In experiments on GeS0.25Se0.75 (alloy, Pnma), the band gap is 1.27 eV (nanostructure, diffuse reflectance). Calculations on Ge4SSe3 [Pm] (-3% biaxial strain in the (001) plane) with TASK yield a computed band-gap energy of 0.55 eV.

Calculations on MoWTe$_{4}$ [P$\bar{6}$m2, #187] with LDA (VWN) yield a computed band-gap energy of 0.73 eV.

With PBEsol, we obtain for Mg$_{3}$SeTe$_{2}$ [C222, #21] an orientationally averaged effective hole mass (harmonic average) of 0.519 m_e.

Experiment gives unstrained Fe (Im-3m) a volume of 11.64 Å³/atom (10 K, diffraction). With PET-OMat-S (machine-learned potential), we obtain for ferrite (Fe) ((001)-plane biaxial strain: +3%) a mean atomic volume of 11.8 Å³/atom.

Calculations on BaCaAu2Si2 [Pmm2] with PBEsol yield a maximum first-shell Ca–neighbour separation r$_{max}$ of 3.384 Å.

Calculations on Sn$_{2}$SSe [Pmn2$_{1}$, #31] ((010)-plane biaxial strain: +1%) with HSEsol yield a computed minimum direct band gap of 1.332 eV.

With r2SCAN, we obtain for RuNi [R$\bar{3}$m, #166] a DOS near E$_{F}$ (about ±0.2 eV) of 1.194 states/eV per atom and a Fermi-surface average of v$_{F}$ of 4.038 10⁵ m/s.

Measurements on Na6Sn2S7 (C2/c) find a = 9.395, b = 10.719, c = 15.671 Å (structure determination, on the paper's own axes). Calculations on Na$_{6}$Sn$_{2}$S$_{7}$ [C2/c, #15] ((100)-plane biaxial strain: -1.5%) with PBE yield a lattice parameter along the a axis of 9.797 Å, a cell parameter along the b axis of 10.68 Å, a lattice parameter c of 15.16 Å, a volumetric mass density of 2.600 g/cm3, a mean nearest-neighbour (NN) spacing of 2.583 Å and a shortest Sn–neighbor distance in the first coordination shell of 2.386 Å.